When beta-O₂Sb(001) surface [C2/c] (11.8 Å film) is calculated with PW91, the E_vac − E_F is 5.12 eV. We ran r²SCAN+rVV10 on the (110) surface of PtCuAl4 [Cmme] (4.4 Å film) and found that its E_vac − E_F is 4.50 eV. When an isolated sheet of SnTaTe₄ [P2/m] (2 layers) is calculated with r²SCAN, the E_vac − E_F is 5.16 eV. When the point defect V(Te)⁰ in a sheet of SiTe₂ (36-atom cell) is calculated with vdW-DF-C09, the E_vac − E_F is 4.85 eV. As measured, the (110) surface of Mo (Im-3m) has a work function of 4.95 eV ((110) face). When Mo(110) surface [Im3̄m] (4.5 Å film) is calculated with PBE+rVV10L, the E_vac − E_F is 4.46 eV. We ran LDA on Cu₂LaSn₂(100) surface [P4/nmm] (4.5 Å film) and found that its E_vac − E_F is 4.34 eV. We ran GGA-PBEsol on the (10-10) surface of C14 HfAl2 [P63/mmc] (9.0 Å film) and found that its E_vac − E_F is 3.94 eV. We ran GGA-PBEsol on the (100) surface of W2MoSi6 [C2/m] (7.9 Å film) and found that its E_vac − E_F is 4.45 eV. When GePb₃Sn₂(010) surface [Imm2] (20.9 Å film) is calculated with PBE+D3(BJ), the E_vac − E_F is 4.21 eV. We ran GGA-PBEsol on the (0001) surface of FeCo2 [P-3m1] (6.1 Å film) and found that its E_vac − E_F is 5.04 eV. When Cr₂Tl(100) surface [I4/mmm] (6.1 Å film) is calculated with r²SCAN (remark: doubtful), the E_vac − E_F is 4.41 eV. When a (100)-oriented slab of NiSi₂Ti (about 8 Å thick (on the ordered crystal's own axes), with Zr for the outermost Ti) is calculated with RPBE, the E_vac − E_F is 3.83 eV. We ran GGA-PBEsol on an isolated sheet of CuO₂Sn [P4mm] (2 layers) (remark: doubtful) and found that its E_vac − E_F is 5.30 eV. When Cu₅Ni(100) surface [C2/m] (4.1 Å film) is calculated with optB88-vdW, the E_vac − E_F is 5.13 eV. When the (010) surface of NbW2Mo3 [Cmm2] (9.0 Å film) is calculated with r²SCAN, the E_vac − E_F is 4.65 eV. We ran WC on the (100) surface of TiPdSi2 [Pmn21] (3.9 Å film) and found that its E_vac − E_F is 4.55 eV. Measurements on Ni2Si (Pnma) find a work function of 4.9 eV. When Ni₂Si(010) surface [Pnma] (3.7 Å film) is calculated with GGA-PBE, the E_vac − E_F is 4.88 eV. We ran GGA-PBEsol on GePb(110) surface [F4̄3m] (6.8 Å film) and found that its E_vac − E_F is 4.47 eV. When MoPt2-type Pt₂V(001) surface [Immm] (16.9 Å film) is calculated with GGA-PBE, the E_vac − E_F is 5.23 eV. Experimentally, CNb (Fm-3m) has a work function of 4.1 eV. When CNb(110) surface [F4̄3m] (10.2 Å film) is calculated with GGA-PBE, the E_vac − E_F is 3.85 eV. Experimentally, Si2Ti (Fddd) has a work function of 4 eV. When C54 Si₂Ti(010) surface (10.2 Å film) is calculated with GGA-PBE, the E_vac − E_F is 4.60 eV. We ran revPBE on Ge₂Pt(010) surface [Pnnm] (6.2 Å film) and found that its E_vac − E_F is 4.43 eV. We ran GGA-PBEsol on ordered Hf₀.₄Zr₀.₆N(100) surface [C2/m] (9.3 Å film) and found that its E_vac − E_F is 3.99 eV. In experiments on the (0001) surface of Co (P63/mmc), the work function is 5.2 eV (single crystal, (0001) face, angle-resolved photoemission). We ran GGA-PBEsol on the (0001) surface of hcp Co [P63/mmc] (13.9 Å film) and found that its E_vac − E_F is 5.12 eV. When AsSiTa(100) surface [P4/nmm] (8.7 Å film) is calculated with LDA, the E_vac − E_F is 4.82 eV. When Ge₂NiPd(100) surface [Pmn2₁] (3.6 Å film) is calculated with GGA-PBE, the E_vac − E_F is 4.82 eV. In experiments on TaSi2 (P6222), the work function is 4.71 eV (298 K). We ran GGA-PBEsol on the (0001) surface of C40 TaSi2 [P6222] (8.8 Å film) and found that its E_vac − E_F is 4.53 eV. When the point defect Cd(In) in a sheet of ordered In₀.₅Ga₀.₅O (25% Cd) is calculated with GGA-PBE (remark: doubtful), the E_vac − E_F is 4.14 eV. When Cl₆Rb₂Sb(111) surface [Fm3̄m] (17.5 Å film) is calculated with r²SCAN+rVV10, the E_vac − E_F is 5.23 eV. We ran GGA-PBEsol on CoNiSi₄(112̄0) surface [R3̄m] (9.4 Å film) and found that its E_vac − E_F is 5.04 eV. We ran GGA-PBE on an isolated sheet of S₃TeWZr (remark: doubtful) and found that its E_vac − E_F is 5.24 eV. We ran optB86b-vdW on Hg₃Li(0001) surface [P6₃/mmc] (7.1 Å film) and found that its E_vac − E_F is 4.22 eV.